{"compound": "GeSiTaTi", "space_group": "Pmmm", "system": "biaxially strained by +1% in the (001) plane", "method": "PET-OMat-S (machine-learned potential)", "energy relative to the unstrained cell [meV/atom]": 1.096, "mean in-plane stress, positive in tension [GPa]": 1.127}
{"compound": "ScGaAl2N4", "space_group": "P-42m", "system": "at 5 GPa", "method": "HSE06", "calculated smallest direct gap [eV]": 4.845}
{"compound": "Hg₂Te₃Zn", "space_group": "P3m1", "method": "MACE-MPA-0 (machine-learned potential)", "shear modulus (Hill average) [GPa]": 15.48, "Young's modulus (Hill average) [GPa]": 40.80, "elastic constant C11 [GPa]": 61.07, "elastic constant C12 [GPa]": 26.79, "elastic constant C13 [GPa]": 22.17, "elastic constant C33 [GPa]": 72.21}
{"compound": "FeGaNiO₄", "space_group": "Imma", "method": "PBE+U", "largest spin moment on one atom [μB]": 4.220}
{"compound": "Nb6PtPd", "space_group": "P4/mmm", "system": "+1% biaxial strain in the (110) plane", "method": "PBE", "strain normal to the (110) plane [%]": -1.025}
{"compound": "F₄MgSr", "space_group": "P4/nmm", "method": "PBE0", "calculated band gap [eV]": 8.9}
{"compound": "CGePb₂", "space_group": "P4̄m2", "method": "optB88-vdW", "remark": "without LO-TO splitting", "top optical phonon [cm⁻¹]": 397}
{"compound": "BrH₅Rb₂Sn₂", "space_group": "P4/mmm", "method": "PBE+D3", "energy of formation [eV per atom]": -0.2}
{"compound": "In₂O₅Zn₂", "space_group": "P6₃/mmc", "method": "PBE", "remark": "doubtful", "static permittivity": 16}
{"compound": "LiMgN", "space_group": "Pnma", "system": "biaxially strained by -3% in the (100) plane", "method": "PBEsol", "energy relative to the unstrained cell [meV/atom]": 14.41, "mean in-plane stress, positive in tension [GPa]": -7.528}
{"compound": "Ba₂O₆TiZr", "space_group": "Pmm2", "method": "PBE", "volume [Å³ per atom]": 14}
{"compound": "wurtzite AlN", "method": "PBE+D3(BJ)", "remark": "doubtful: it includes the strain energy of another functional's geometry", "energy of formation [eV per atom]": -1.5, "experiment": "formation enthalpy = -318.6 kJ/mol, or -1.651 eV/atom (hexagonal)"}
{"compound": "HfN₆Ti₂W₃", "space_group": "P3m1", "method": "PBE", "density of states within about 0.4 eV of the Fermi level [states/eV per atom]": 0.376}
{"compound": "Cd₅MgS₅Se", "space_group": "P3m1", "method": "PBEsol", "calculated smallest direct gap [eV]": 0.942}
{"compound": "MoS₈W₃", "space_group": "P6̄m2", "system": "-1.2% axial strain in the [0001] direction", "method": "PBE+D3(BJ)", "lowest optical phonon at the zone centre (negative if imaginary) [cm⁻¹]": 22.39, "mean electronic relative permittivity": 12.21}
{"compound": "InScSe₃", "space_group": "P6₃/mmc", "method": "LDA", "remark": "without LO-TO splitting", "top optical phonon [cm⁻¹]": 322}
{"compound": "Co₃PtTe₄", "space_group": "P2/m", "method": "r2SCAN+rVV10", "net moment [μB per atom]": 0.5}
{"compound": "Ba₂Ca₂CdO₈Pd₃", "space_group": "P4/mmm", "method": "PBE", "remark": "doubtful: it includes the strain energy of another functional's geometry", "energy of formation [eV per atom]": -1.6}
{"compound": "AlO₃Sc", "space_group": "R32", "system": "biaxially strained by +1.5% in the (112̄0) plane", "method": "rigid-ion Morse (force field)", "volume [Å³ per atom]": 10, "experiment": "unstrained AlO3Sc (Pnma): volume = 9.30 Å³/atom (283 K, diffraction)"}
{"compound": "Ag₃CuNi₂Sn₂", "space_group": "P4̄m2", "method": "SevenNet-l3i5 (machine-learned potential)", "remark": "doubtful: it relaxed to a cell whose proportions differ from the given one's by over 8%", "elastic constant C44 [GPa]": 27.62, "Poisson's ratio (Hill average)": 0.413, "longitudinal speed of sound in a polycrystal [km/s]": 3.902, "transverse speed of sound in a polycrystal [km/s]": 1.500, "elastic Debye temperature [K]": 200.0}
{"compound": "HfO₉Sr₃Zr₂", "space_group": "P4/mmm", "system": "+2% axial strain in the [001] direction", "method": "LDA", "calculated smallest direct gap [eV]": 3.567}
{"compound": "AgScSe2", "space_group": "I41/amd", "system": "+2% uniaxial strain along [110]", "method": "PBE", "lattice constant a [Å]": 5.510, "lattice constant c [Å]": 11.97, "density [g/cm³]": 5.680, "mean distance to the nearest neighbour [Å]": 2.717, "shortest distance from Sc to its first shell of neighbours [Å]": 2.699, "longest distance from Sc to its first shell of neighbours [Å]": 2.771, "experiment": "unstrained AgScSe2 (orthorhombic, AgErSe2 type, P212121): density = 5.33 g/cm³ (X-ray density)"}
{"compound": "CaLa₂S₄", "space_group": "I4̄2d", "system": "biaxially strained by -2% in the (001) plane", "method": "SevenNet-0 (machine-learned potential)", "energy relative to the unstrained cell [meV/atom]": 7.671, "mean in-plane stress, positive in tension [GPa]": -2.744}
{"compound": "Br₇ClTaY", "space_group": "P1", "system": "+2.4% biaxial strain parallel to (100), zero out-of-plane strain", "method": "PET-OMat-S+D3(BJ) (machine-learned potential)", "energy relative to the unstrained cell [meV/atom]": 2.551, "mean in-plane stress, positive in tension [GPa]": 0.483}
{"compound": "Ag₄CuNiSn₂", "space_group": "Pm", "system": "biaxially strained by -2.4% in the (001) plane", "method": "PBE", "longest distance from Ni to its first shell of neighbours [Å]": 3.321, "strain normal to the (001) plane [%]": 4.190}
{"compound": "CuPt-ordered AlInP₂", "space_group": "R3m", "method": "PBE+D3(BJ)", "calculated smallest direct gap [eV]": 1.627, "experiment": "Al0.5In0.5P (alloy, F-43m): smallest direct gap = 2.61 eV (film, 6e+17 carriers per cm³, p-type cladding layer in laser structure, photoreflectance)"}
{"compound": "O₆Sr₂TiZr", "space_group": "Amm2", "method": "rigid-ion Morse (force field)", "remark": "doubtful", "shear modulus (Hill average) [GPa]": 101.5, "Young's modulus (Hill average) [GPa]": 255.0, "Poisson's ratio (Hill average)": 0.257, "longitudinal speed of sound in a polycrystal [km/s]": 7.783, "transverse speed of sound in a polycrystal [km/s]": 4.452, "elastic Debye temperature [K]": 621.4}
{"compound": "CdO₈W₂Zn", "space_group": "P2", "system": "biaxially strained by +1.5% in the (100) plane", "method": "PBE", "remark": "doubtful", "mean electron mass [electron masses]": 2.04}
{"compound": "GaSb-I", "method": "PBE+D3", "Vickers hardness (empirical estimate) [GPa]": 4.571, "longitudinal speed of sound in a polycrystal [km/s]": 4.056, "transverse speed of sound in a polycrystal [km/s]": 2.374, "elastic Debye temperature [K]": 253.4, "experiment": "Knoop hardness = 4.48 GPa (sphalerite, varies by 0.27 GPa with indenter orientation), longitudinal speed of sound = 4.3 km/s, transverse speed of sound = 2.52 km/s, Debye temperature = 266 K (zincblende, 300 K)"}
{"compound": "Al₂InN₆Sc₃", "space_group": "Pmm2", "method": "r2SCAN", "energy of formation [eV per atom]": -1.5}
{"compound": "MoS₄W", "space_group": "P6̄m2", "system": "biaxially strained by -2% in the (0001) plane", "method": "PBE+D3(BJ)", "energy relative to the unstrained cell [meV/atom]": 13.64, "mean in-plane stress, positive in tension [GPa]": -6.329}
{"compound": "Cd₃In", "space_group": "Immm", "method": "PBEsol", "density of states within about 0.2 eV of the Fermi level [states/eV per atom]": 0.317, "mean Fermi velocity [10⁵ m/s]": 12.45}